crystal & symmetry & case & experimental value & method & remark & result \\
\hline
ordered Ge0.375Si0.625 & P3m1, #156 & -1.5% biaxial strain in the (0001) plane & - & DFT-PBEsol & - & energy relative to the unstrained cell 6.471 meV/atom; mean in-plane stress, positive in tension -3.328 GPa \\
Sn2PI & Pmc21, #26 & - & - & rev-vdW-DF2 & - & density of states at the Fermi level 0.246 states/eV per atom \\
ordered Ga0.375Al0.625N & Cm, #8 & -1.5% biaxial strain in the (001) plane & - & DFT-PBE & - & hole mass (harmonic mean over directions) 0.652 m_e \\
ordered In0.8Al0.2P0.6Sb0.4 & R3m, #160 & - & - & PET-OMat-S (machine-learned potential) & without LO-TO splitting & top optical phonon 321 cm⁻¹ \\
BaPd2CSe & P4mm, #99 & +2% biaxial strain in the (100) plane & - & DFT (LDA) & - & volume 18.7 Å³ per atom \\
Na2ZnSiO4 & Pc, #7 & +2.4% biaxial strain in the (001) plane, other dimensions held & - & DFT-PBE & doubtful & hole mass (harmonic mean over directions) 5.314 m_e \\
Cu6SbAsS8 & Pm & +1.2% biaxial strain in the (100) plane & - & DFT-PBE & - & lattice constant a 6.209 Å; lattice constant b 7.647 Å; lattice constant c 6.627 Å; density 4.403 g/cm³; mean distance to the nearest neighbour 2.319 Å; shortest distance from Cu to its first shell of neighbours 2.298 Å \\
ordered Hf0.125Ti0.875Si & Cm, #8 & - & - & PET-OMat-S (machine-learned potential) & - & bulk modulus 145 GPa \\
ScSb2FeO6 & R3m, #160 & - & - & DFT-r2SCAN & doubtful & mean electron mass 3.10 electron masses \\
CdZn3O4 & Amm2 & - & - & MACE-MPA-0 (machine-learned potential) & - & shear modulus (Hill average) 26.81 GPa; Young's modulus (Hill average) 74.06 GPa; Poisson's ratio (Hill average) 0.381; longitudinal speed of sound in a polycrystal 5.057 km/s; transverse speed of sound in a polycrystal 2.215 km/s; elastic Debye temperature 307.9 K \\
ordered In0.5Ga0.5P0.625As0.375 & Cm, #8 & +1.6% uniaxial strain along [010], other dimensions held & - & DFT-PBE & - & energy relative to the unstrained cell 2.096 meV/atom; uniaxial stress, positive in tension 1.766 GPa \\
cubic perovskite BaGeO3 & Pm-3m & at 8 GPa & - & DFT (LDA) & - & volume 11.2 Å³ per atom \\
Re2CuGa & P4/mmm, #123 & - & - & DFT-PBEsol & - & density of states within about 0.2 eV of the Fermi level 0.705 states/eV per atom; mean Fermi velocity 4.773 10⁵ m/s \\
BiTeCl & P63mc, #186 & +1.6% biaxial strain in the (0001) plane, other dimensions held & BiTeCl (P63mc): band gap 0.77 eV (an absorption edge that doping may raise slightly, at 5 K, by infrared transmission, on thin flakes) & PBE0 & - & calculated band gap 2.31 eV \\
Li2NbAsO6 & R-3, #148 & - & - & DFT-PBE & - & mean electron mass 0.73 electron masses \\
ordered In0.6Ga0.2Al0.2P & R3m, #160 & - & - & DFT (LDA) & - & energy of formation -0.30 eV per atom \\
Gd2Au2GaP & P-6m2, #187 & - & - & vdW-DF-cx+U & - & net moment 2.41 μB per atom \\
AuCl & - & 2D slab, -0.5% biaxial strain in its plane & - & PBE+D3 & - & mean electron mass 2.57 electron masses \\
Zr2TiN3 & P2/m, #10 & - & - & PET-OMAD-S (machine-learned potential) & - & energy of formation -1.92 eV per atom \\
VGa3 & Pm-3n, #223 & at 20 GPa & - & DFT-PBEsol & not the ground state; doubtful & volume 13.4 Å³ per atom \\
ordered WGe0.2Si1.8 & Imm2, #44 & -3.6% uniaxial strain along [010] & - & DFT-PBEsol & - & volume 13.3 Å³ per atom \\
PtPdSe2S2 & P21/c, #14 & -0.8% biaxial strain in the (001) plane & - & DFT-PBE & doubtful: it relaxed to a cell whose proportions differ from the given one's by over 8% & volume 23.4 Å³ per atom \\
arsenopyrite-type RuSbS & - & +1.5% uniaxial strain along [010] & - & DFT-PBE & doubtful & mean electron mass 0.68 electron masses \\
ordered In0.5Ga0.5N & P3m1, #156 & +1.5% uniaxial strain along [1-100] & - & DFT-PBEsol & - & lattice constant a 3.388 Å; lattice constant c 5.484 Å; density 6.542 g/cm³; mean distance to the nearest neighbour 1.995 Å; shortest distance from In to its first shell of neighbours 2.106 Å; longest distance from In to its first shell of neighbours 2.173 Å \\
ordered AlP0.5As0.5 & P3m1, #156 & - & - & DFT (LDA) & - & calculated band gap 1.60 eV \\
Mg3Hg4S2Se5 & R3m, #160 & - & - & AM05 & - & energy of formation -0.70 eV per atom \\
beta-Sn & I41/amd, #141 & - & - & PBE+D3 & - & density of states within about 0.2 eV of the Fermi level 0.466 states/eV per atom; mean Fermi velocity 12.91 10⁵ m/s \\
VTaC2 & R-3m, #166 & -0.5% biaxial strain in the (0001) plane & - & DFT-PBE & - & strain normal to the (0001) plane 0.300 % \\
ordered Hf0.5Zr0.25Ti0.25O2 & R3m, #160 & at 6 GPa & - & DFT-PBE & - & volume 10.4 Å³ per atom \\
YScAl2N4 & Pmm2, #25 & -2.25% biaxial strain in the (100) plane & - & LAK & - & mean electron mass 0.39 electron masses \\
CsKHCl & P4mm, #99 & - & - & DFT (LDA) & - & mean electronic relative permittivity 2.694; long-wavelength refractive index (mean over directions) 1.641; birefringence (extraordinary less ordinary index) -0.039 \\
VTaGe4 & Pmc21, #26 & +2% uniaxial strain along [001] & - & DFT-PBEsol & - & density of states within about 0.4 eV of the Fermi level 0.564 states/eV per atom; energy relative to the unstrained cell 3.552 meV/atom; uniaxial stress, positive in tension 3.889 GPa \\